Computed values

CsCl-type HfRu, biaxial ε∥ = -3%, (110) plane by PW91 -> average volume per atom 17 Å³/atom [experimental value: unstrained HfRu (Pm-3m): volume 16.90 Å³/atom (diffraction)]
lithium tungsten oxide (Li₂WO₄) (Fd3̄m, #227), biaxial ε∥ = +2.4%, (001) plane by DFT-PBE -> calculated smallest direct gap 4.671 eV
Sc4AlInN6 (C2/m), +1% uniaxial strain along [010] by PET-OMAD-S (machine-learned potential) -> average volume per atom 11 Å³/atom
AgAl3 (P4/mmm), -3% biaxial strain in the (001) plane by DFT-PBE (remark: doubtful) -> DOS within ~0.2 eV of EF 0.350 states/eV per atom, mean Fermi velocity ⟨vF⟩ 9.572 10⁵ m/s
ZrSn3S8, sheet, -1.2% biaxial strain in its plane by DFT-r2SCAN -> ionization potential (IP) 6.9 eV
Sc2Ru3Cu3C2 (P4mm) by WC (remark: doubtful: it includes the strain energy of another functional's geometry) -> relative energy E_rel (reference: P4̄m2 ordering) -14.96 meV/atom
Hg2TeS (P-4m2) by AM05 -> ΔEf -0.3 eV atom⁻¹
bismuth titanium tungsten oxide (Bi₂TiWO₈) (C2, #5) by DFT-PBE -> ΔEf -2.0 eV atom⁻¹